Computed values

r2SCAN run on rhombohedral hafnium niobium oxide (HfNb3O6) (R-3, No. 148) finished: calculated energy gap = 1.27 eV
r2SCAN run on trigonal Tm5H4F11 (P-3m1, No. 164) (remark: 4f moments left out) finished: total magnetic moment per atom = 0.00 μB per atom
HSE06 run on orthorhombic SiO4Se (Pna21, No. 33) finished: calculated minimum direct energy gap = 5.85 eV
HSE06 run on orthorhombic beryllium aluminum selenide (BeAl2Se4) (Pmn21, No. 31) finished: calculated energy gap = 3.46 eV
r²SCAN+rVV10 run on TaIrSn (F-43m), (100) surface finished: surface energy per unit area = 2.83 J/m²
r²SCAN+U run on orthorhombic Nb4TaNi4Sb3O24 (Cmm2, No. 35) finished: formation energy = -2.27 eV per atom
PBEsol run on hexagonal hafnium beryllium germanide (HfBeGe) (P-6m2, No. 187) finished: total magnetic moment per atom = 0.00 μB per atom
vdW-DF-cx run on Hg4Zn (I4/mmm) finished: formation energy = 0.07 eV per atom
HSE06 with spin-orbit coupling where it matters, at 300 K run on orthorhombic magnesium cadmium arsenide (Mg2CdAs2) (Fdd2, No. 43), carriers: both finished: m*_DOS,e (HSE06) = 0.09 m_0, m*_DOS,h (HSE06) = 0.58 m_0
r²SCAN+rVV10 run on YIn11N12 (Pmc21) finished: modulus of rigidity = 52 GPa, Young's modulus E = 138 GPa
r2SCAN run on triclinic lanthanum nickel titanium oxide (La2NiTiO6) (P-1, No. 2) finished: site magnetic moment (max.) = 1.59 μB, magnetisation μ0M = 0.00 T, energy of the lowest non-ferromagnetic order relative to the ferromagnetic state = -91 meV per magnetic atom; vs measured: La2NiTiO6 (P21/c): ordered moment = 2.05 μB (for Ni, 1.5 K, neutron powder diffraction)
r2SCAN run on rhombohedral Sn2CuIr3Ta3NaSb2 (R3m, No. 160), (11-20) facet finished: work function = 4.26 eV
r2SCAN run on stibiocolumbite (NbSbO4) finished: crystallographic density Dx = 5.66 g/cm^3, decomposition energy ΔEd (compound minus competing phases) = -33 meV per atom, E_coh = 5.67 eV per atom; vs measured: density = 5.68 g/cm³ (stibiocolumbite)
r2SCAN run on Li2ScTiB6 (P2/m) finished: total magnetic moment per atom = 0.00 μB per atom
PBEsol run on trigonal Ta6Si2O9N2 (P-3m1, No. 164) finished: modulus of rigidity = 120 GPa, Young's modulus E = 311 GPa
HSE06 run on tetragonal AgTlGeTe3 (P4/mcc, No. 124) finished: calculated minimum direct energy gap = 0.90 eV